Simulation summary

Sn$_{4}$SiGe$_{5}$ (#160) | r2SCAN meta-GGA | a 4.248 Å | lattice parameter c 52.39 Å | crystal density 5.268 g/cm3 | mean nearest-neighbour distance 2.538 Å | min. Ge–1NN distance 2.402 Å | first-shell Ge bond distance (max.) 2.622 Å
CuAu-type InCuSe$_{2}$, +1.5% isotropic strain within the (001) plane | r2SCAN meta-GGA | a 4.188 Å | lattice parameter c 5.662 Å | crystal density 5.623 g/cm3 | mean nearest-neighbour distance 2.483 Å | min. Se–1NN distance 2.435 Å | first-shell Se bond distance (max.) 2.628 Å [measured: unstrained InCuSe2 (chalcopyrite, I-42d): density 5.77 g/cm³]
Co2Ge (Fm-3m) | GGA-PBEsol | a 5.349 Å | crystal density 8.268 g/cm3 | mean nearest-neighbour distance 2.316 Å | mean nearest-neighbour (NN) distance of germanium for a coordination number of 8 2.316 Å [measured: Co2Ge (hexagonal, P63/mmc): density 8.91 g/cm³ (theoretical)]
PtAu2 (P-3m1) | r2SCAN meta-GGA | a 2.845 Å | lattice parameter c 7.135 Å | crystal density 19.56 g/cm3 | mean nearest-neighbour distance 2.845 Å | mean nearest-neighbour (NN) distance of gold for a coordination number of 12 2.872 Å
AgMnO$_{2}$ (silver manganese oxide) (#12), -2% isotropic strain within the (100) plane | r2SCAN meta-GGA (remark: not the ground state) | a 5.625 Å | b 2.838 Å | lattice parameter c 6.220 Å | crystal density 6.575 g/cm3 | mean nearest-neighbour distance 1.959 Å | min. O–1NN distance 1.917 Å
ordered HfS0.5Se0.5Te (P3m1, #156) | r2SCAN+D3(BJ) | a 3.820 Å | lattice parameter c 25.78 Å | crystal density 7.375 g/cm3 | mean nearest-neighbour distance 2.714 Å
Rb$_{2}$ThAu$_{2}$Te$_{4}$ (rubidium thorium gold telluride) (#12) | r2SCAN meta-GGA | a 18.60 Å | b 4.614 Å | lattice parameter c 8.420 Å | crystal density 6.583 g/cm3 | mean nearest-neighbour distance 2.987 Å | β (conventional cell) 114.1 deg
AlGaB$_{3}$N$_{5}$ (#160), P = 5 GPa | r2SCAN meta-GGA | a 2.791 Å | lattice parameter c 34.39 Å | crystal density 4.277 g/cm3 | mean nearest-neighbour distance 1.616 Å | min. N–1NN distance 1.497 Å | first-shell N bond distance (max.) 1.888 Å
Sb$_{2}$Te$_{2}$S (#12) | r2SCAN+D3(BJ) | a 7.193 Å | b 4.150 Å | lattice parameter c 10.28 Å | crystal density 5.911 g/cm3 | mean nearest-neighbour distance 2.932 Å | mean nearest-neighbour (NN) distance of antimony for a coordination number of 6 2.939 Å
AlSb (F-43m) | r2SCAN meta-GGA | a 6.184 Å | crystal density 4.179 g/cm3 | mean nearest-neighbour distance 2.678 Å | min. Sb–1NN distance 2.678 Å | first-shell Sb bond distance (max.) 2.678 Å [measured: a = 6.14 Å (300 K), density 4.26 g/cm³ (300 K)]
Si2GeSn (R3m), at 4 GPa | r2SCAN meta-GGA | a 4.004 Å | lattice parameter c 19.84 Å | crystal density 4.478 g/cm3 | mean nearest-neighbour distance 2.411 Å | min. Ge–1NN distance 2.354 Å | first-shell Ge bond distance (max.) 2.526 Å
K$_{2}$SrSnS$_{4}$ (potassium strontium tin sulfide) (#121), -4.5% isotropic strain within the (001) plane | r2SCAN meta-GGA | a 7.354 Å | lattice parameter c 7.419 Å | crystal density 3.417 g/cm3 | mean nearest-neighbour distance 2.645 Å | min. K–1NN distance 3.058 Å | first-shell K bond distance (max.) 3.710 Å
LiVO3 (Cm) | r2SCAN meta-GGA | a 10.86 Å | b 3.121 Å | lattice parameter c 5.027 Å | crystal density 2.313 g/cm3 | mean nearest-neighbour distance 1.720 Å | β (conventional cell) 116.9 deg [measured: LiVO3 (monoclinic, C2/c): density 3.0005 g/cm³]
NbCuIn$_{2}$ intermetallic (#123) | r2SCAN meta-GGA | a 4.236 Å | lattice parameter c 4.009 Å | crystal density 8.912 g/cm3 | mean nearest-neighbour distance 2.916 Å
Fe$_{2}$Pd$_{4}$CuPt intermetallic (#65), P = 4 GPa | r2SCAN meta-GGA | a 5.452 Å | b 7.377 Å | lattice parameter c 5.479 Å | crystal density 12.00 g/cm3 | mean nearest-neighbour distance 2.664 Å | min. Pt–1NN distance 2.686 Å
magnesite (MgCO$_{3}$), -4.5% uniaxial deformation along [1-100] | r2SCAN meta-GGA | a 4.494 Å | lattice parameter c 15.11 Å | crystal density 3.093 g/cm3 | mean nearest-neighbour distance 1.439 Å | min. Mg–1NN distance 2.051 Å | first-shell Mg bond distance (max.) 2.110 Å [measured: unstrained MgCO3 (magnesite, R-3c): a = 4.633, c = 15.013 Å (single crystal, X-ray diffraction), density 3 g/cm³]
Ga$_{6}$N$_{4}$PAs (#156) | r2SCAN meta-GGA | a 3.418 Å | lattice parameter c 17.02 Å | crystal density 5.597 g/cm3 | mean nearest-neighbour distance 2.032 Å
K2NiF4-type SnBa$_{2}$O$_{4}$, +0.5% uniaxial deformation along [001] | HSE06 hybrid DFT | a 4.149 Å | lattice parameter c 13.33 Å | crystal density 6.622 g/cm3 | mean nearest-neighbour distance 2.236 Å | min. O–1NN distance 2.066 Å | first-shell O bond distance (max.) 2.074 Å [measured: SnBa2O4 (I4/mmm): density 6.4 g/cm³ (nanostructure, experimental, nanocrystalline powder, hydrostatic in toluene); unstrained SnBa2O4 (I4/mmm): a = 4.13, c = 13.27 Å]
SrZn$_{2}$F$_{6}$ (strontium zinc fluoride) (#162) | r2SCAN meta-GGA | a 5.308 Å | lattice parameter c 5.214 Å | crystal density 4.338 g/cm3 | mean nearest-neighbour distance 2.075 Å | min. F–1NN distance 2.029 Å | first-shell F bond distance (max.) 2.029 Å
PdSeO$_{3}$ (#11), -0.8% isotropic strain within the (001) plane | r2SCAN+rVV10 | a 3.840 Å | b 6.315 Å | lattice parameter c 6.209 Å | crystal density 5.192 g/cm3 | mean nearest-neighbour distance 1.781 Å | min. Pd–1NN distance 2.010 Å [measured: PdSeO3 (P21/m): a = 3.888, b = 6.417, c = 6.105 Å (single crystal, 193 K, single-crystal X-ray diffraction, on the paper's own axes)]
Cd3HgO4 (Pm-3m) | r2SCAN meta-GGA | a 4.747 Å | crystal density 9.340 g/cm3 | mean nearest-neighbour distance 2.374 Å
ThTeF2 (Pmmn), -1.6% uniaxial strain along [001] | HSE06 hybrid DFT | a 4.206 Å | b 5.828 Å | lattice parameter c 6.280 Å | crystal density 8.578 g/cm3 | mean nearest-neighbour distance 2.644 Å | min. Te–1NN distance 3.214 Å
MgHgO$_{2}$ (magnesium mercury oxide) (#166) | r2SCAN meta-GGA | a 3.196 Å | lattice parameter c 18.12 Å | crystal density 7.984 g/cm3 | mean nearest-neighbour distance 2.025 Å | first-shell O bond distance (max.) 2.110 Å
InBiS$_{2}$ (indium bismuth sulfide) (#12), P = 2 GPa | GGA-PBEsol | a 16.85 Å | b 3.698 Å | lattice parameter c 6.346 Å | crystal density 6.565 g/cm3 | mean nearest-neighbour distance 2.606 Å | min. S–1NN distance 2.563 Å